Computed values

Sc2OS (P6_3/mmc) was studied in PBE, where its average volume per atom equals 14.3 A^3/atom.
MgTiSiO5 (C2/c) was studied in r²SCAN+U, where its average volume per atom equals 11.2 A^3/atom.
wolframite-type manganese molybdate was studied in r²SCAN+U+rVV10, where its average volume per atom equals 11.3 A^3/atom. Experiment gives MnMoO4 (C2/m) a volume of 14.23 Å³/atom (diffraction).
U3N4S (R-3m) was studied in r2SCAN, where its average volume per atom equals 15.2 A^3/atom.
Fe5Cl12 (P2/m) was studied in r²SCAN+U+rVV10, where its average volume per atom equals 22.4 A^3/atom.
lead(II) oxide (I4/mmm) was studied in rev-vdW-DF2, where its average volume per atom equals 27.4 A^3/atom. In the lab, PbO (P4/nmm) shows a volume of 19.83 Å³/atom (295 K, diffraction).
Within r²SCAN+U, Mn7O8 (C2/m) is found to have an average volume per atom of 11.1 A^3/atom.
Na4TlI5 (I4/m) was studied in r²SCAN+rVV10, where its average volume per atom equals 35.0 A^3/atom.
Mn2CoH5 (I4mm) was studied in r2SCAN, where its average volume per atom equals 7.4 A^3/atom.
Cs4Na2O (I4/mmm) was studied in PBE, where its average volume per atom equals 59.8 A^3/atom.
Within r²SCAN+rVV10, BaCdZnP2 (P3m1) is found to have an average volume per atom of 23.7 A^3/atom.
TiBe12 (I4/mmm) was studied in PBE, where its average volume per atom equals 8.6 A^3/atom.
sodium hexafluorobismuthate (R-3) was studied in r²SCAN+rVV10, where its average volume per atom equals 14.7 A^3/atom. In the lab, NaBiF6 (R-3) shows a volume of 16.36 Å³/atom (diffraction).
Within r²SCAN+U, iron oxyhydroxide (Pca2_1) is found to have an average volume per atom of 8.0 A^3/atom. As measured, FeO(OH) (Cmc21) has a volume of 9.31 Å³/atom (diffraction).
Within r2SCAN, BaPbTc2O6 (Pmc2_1) is found to have an average volume per atom of 12.9 A^3/atom.
KAg2BS3 (P2/c) was studied in r²SCAN+rVV10, where its average volume per atom equals 20.8 A^3/atom.